With DFT (PBEsol), we obtain for V$_3$B$_4$ in #71 (at 6 GPa) a DOS near E$_F$ (about ±0.2 eV) of 0.393 states/eV per atom.

With DFT (r2SCAN), we obtain for NbAg$_3$ in #129 (-1.5% uniaxial strain along [001], other dimensions held) an average nearest-neighbour interatomic distance of 2.829 angstrom, a smallest first-neighbour distance of niobium of 2.829 angstrom and a maximum first-shell Nb–neighbour separation r$_{max}$ of 3.014 angstrom.

Calculations on Ba5Sr3Ca2Zn2 in I4mm (I4mm order with 29% unlike pairs) with DFT (r2SCAN) yield a theoretical band gap E$_g$ of 0.00 eV.

With hybrid DFT (HSE06), we obtain for NaCaLaBr$_6$ in #143 a theoretical band gap E$_g$ of 5.09 eV.

Calculations on LuNiPb in #186 with AM05 yield a DOS near E$_F$ (about ±0.2 eV) of 0.761 states/eV per atom.

Calculations on Zn4S2SeTe in Pm (-0.8% biaxial strain in the (001) plane) with hybrid DFT (HSE06) yield a maximum first-shell Se–neighbour separation r$_{max}$ of 2.489 angstrom and a (001) out-of-plane strain of 0.646 %.

Calculations on Cd$_3$PbS$_2$Te$_2$ in #160 with WC yield an electron band mass of 0.16 m₀.

When SrO2 (I4/mmm) is measured, the density is 4.78 g/cm³. With hybrid DFT (HSE06), we obtain for SrO2 in C2/c a cell length a of 7.156 angstrom, a length of lattice vector b of 3.876 angstrom, a unit-cell parameter c of 7.440 angstrom, a density of 4.345 g/cc, an average nearest-neighbour interatomic distance of 1.835 angstrom and a β (conventional cell) of 117.6 degrees.

In the lab, CAsF5N2OS2 (P21/c) shows a volume of 14.87 Å³/atom (diffraction). With vdW-DF, we obtain for CAsF5N2OS2 in P21/c a V/N of 15.6 Å3/atom.

With DFT (PBEsol), we obtain for Sr$_2$IrPt$_3$In$_4$ in #115 a DOS near E$_F$ (about ±0.2 eV) of 0.445 states/eV per atom.

With LDA+U, we obtain for CaZrPb$_2$O$_6$ in #99 a V/N of 14.5 Å3/atom.

Calculations on Zr$_4$ZnCdO in #2 with hybrid DFT (HSE06) yield a theoretical band gap E$_g$ of 0.00 eV.

With DFT (r2SCAN), we obtain for YIr$_2$Zn$_3$ in #191 an enthalpy of formation of -0.48 eV/atom.

With hybrid DFT (HSE06), we obtain for NaRuBiSbO$_6$ in #146 (+2.4% biaxial strain in the (0001) plane, other dimensions held) a net magnetization of 0.10 μB/atom.

With hybrid DFT (HSE06), we obtain for La$_2$AgAuIn$_4$ in #38 (remark: without LO-TO splitting) a top zone-centre optical mode of 161 cm⁻¹.

In experiments on unstrained Nb2O5 (phase not stated), the band gap is 3.4 eV (approximate). Calculations on R-Nb$_2$O$_5$ (+1.5% biaxial strain in the (100) plane, other dimensions held) with DFT (PBEsol) yield a theoretical band gap E$_g$ of 2.25 eV.

With PBEsol+DMFT, we obtain for Cr$_3$Fe in #63 (-2.4% biaxial strain in the (001) plane) a largest lasting magnetic moment of any d shell in the paramagnetic regime of 1.099 μ_B, an instantaneous d-shell moment (maximum over sites) of 2.013 μ_B and a quasiparticle mass enhancement of 2.089.

With PET-OMat-S (machine-learned potential), we obtain for MnCo$_4$Te$_6$ in #148 (-2% biaxial strain in the (0001) plane) (remark: not the ground state) a V/N of 19.4 Å3/atom.

With PET-OMAD-S (machine-learned potential), we obtain for Nb2GaC MAX phase in P63/mmc (-0.5% uniaxial strain along [0001]) an E$_{strained}$ − E$_{unstrained}$ of 0.226 meV/atom and a uniaxial normal stress (compression negative) of -0.977 GPa.

With hybrid DFT (HSE06), we obtain for Au$_3$Sc$_3$S$_3$Te$_2$Se in #8 (on the lattice of Au3In3S3Te2Se) a theoretical band gap E$_g$ of 0.16 eV.

Calculations on LaTiAl$_2$O$_6$ in #164 with DFT-LDA yield a theoretical band gap E$_g$ of 0.00 eV.

With CHGNet 0.3.0 (machine-learned potential), we obtain for Ba$_3$Mn$_2$O$_3$S$_4$ in #173 a V/N of 22.6 Å3/atom.

Calculations on HfAlN in #129 with hybrid DFT (HSE06) yield a K$_0$ of 137 GPa.

Calculations on BeMgHgSe$_3$ in #8 with DFT (PBEsol) (remark: doubtful) yield a m$_h$* (harmonic average over directions) of 0.325 m₀.

With PET-OMat-S (machine-learned potential), we obtain for In$_3$GaTa$_4$O$_{16}$ in #5 a frequency of the lowest Γ-point optical mode (negative values denote imaginary frequencies) of 87.07 cm⁻¹.

With DFT (r2SCAN), we obtain for Mo2SnC in R3m a density of 9.084 g/cc, an average nearest-neighbour interatomic distance of 2.331 angstrom, a cell length a of 3.165 angstrom, a unit-cell parameter c of 20.39 angstrom and a mean distance d$_{avg}$ of the 13 nearest atoms from the Sn site of 3.079 angstrom.

Calculations on Cu$_4$Sn in #166 with PET-OMat-S (machine-learned potential) yield a second-order elastic constant C$_{44}$ of 15.67 GPa, a ν (Hill average) of 0.455, a longitudinal acoustic velocity (polycrystalline average) of 3.563 km s⁻¹, a transverse sound velocity v$_t$ of the polycrystalline aggregate of 1.021 km s⁻¹ and a Debye characteristic temperature from elastic data of 140.6 K.

Calculations on AlB3Sb4 in R3m with SCAN yield a DOS near E$_F$ (about ±0.2 eV) of 0.091 states/eV per atom.

Experimentally, SnSe2 (phase not stated) has a band gap of 1.0 eV (single crystal, indirect, forbidden transitions, optical absorption). Calculations on SnSe$_2$ in #166 with HSE06+D3(BJ) yield a theoretical band gap E$_g$ of 0.98 eV.

Calculations on NaScW$_2$O$_8$ in #164 with DFT-LDA yield a V/N of 14.8 Å3/atom.

With PET-OMat-S (machine-learned potential), we obtain for ZnCrO$_2$ in #65 (remark: doubtful: it relaxed to a cell whose proportions differ from the given one's by over 8%) a V/N of 11.0 Å3/atom.

Calculations on SrMg$_2$F$_6$ in #12 with DFT (PBEsol) (remark: doubtful) yield a m$_h$* (harmonic average over directions) of 4.273 m₀.